According to GFN1-xTB (tight binding), TiMo2PtS8 [P3m1] (biaxial ε∥ = +1%, (0001) plane) (remark: doubtful: it relaxed to a cell whose proportions differ from the given one's by over 8%) has a V/N of 18 Å3/atom. According to non-SCC DFTB (tight binding), 4H-SiC [P63mc] (-1.2% biaxial strain in the (0001) plane) has a V/N of 10 Å3/atom. When unstrained SiC (R3m) is measured, the volume is 10.33 Å³/atom (diffraction). According to DFT-PBE, MgS (magnesium monosulfide) [P6_3mc] has a static dielectric constant of 7. Experiment gives MgS (rock salt, Fm-3m) a static permittivity of 11. According to PET-OMat-S+D3(BJ) (machine-learned potential), CdZnSe2 [P3m1] has a V/N of 26 Å3/atom. At the DFT-PBEsol level, stannite-type Cu2ZnGeTe4 (biaxial ε∥ = +0.5%, (001) plane) shows a V/N of 27 Å3/atom. At the PBE+D3(BJ) level, CuGaSe2 (CGSe) [P6_3/mmc] (biaxial ε∥ = -3%, (0001) plane) (remark: doubtful) shows a density of states within about 0.2 eV of the Fermi energy of 0.071 states/eV per atom. At the SevenNet-l3i5 (machine-learned potential) level, wolframite nickel tungsten oxide (uniaxial strain ∥ [100]: +3%, transverse dimensions constant) (remark: not the ground state) shows a lowest q = 0 optical phonon frequency ν_opt (minus sign if imaginary) of 91.12 cm-1. At the DFT-PBE level, TiSi (titanium monosilicide) [Cmmm] (biaxial ε∥ = +1.2%, (100) plane) shows a density of states within about 0.2 eV of the Fermi energy of 0.570 states/eV per atom, a strain-induced change in total energy of 2.547 meV atom⁻¹ and an average in-plane stress (σxx + σyy)/2 (tensile > 0) of 2.244 GPa. According to SevenNet-l3i5 (machine-learned potential), Sr2RuO2S2 [Imm2] has a V/N of 18 Å3/atom. According to WC, LiPbTiH6 [F-43m] (remark: doubtful: it includes the strain energy of another functional's geometry) has a formation energy per atom of 0.1 eV/atom. At the SevenNet-0 (machine-learned potential) level, Na2CaSiO4 (sodium calcium orthosilicate) [I-42m] (remark: without LO-TO splitting) shows a highest Γ-point phonon frequency of 852 cm-1. According to PBEsol+D3, lithium formate monohydrate (LiCH3O3) has an effective mass of electrons of 3.07 m0.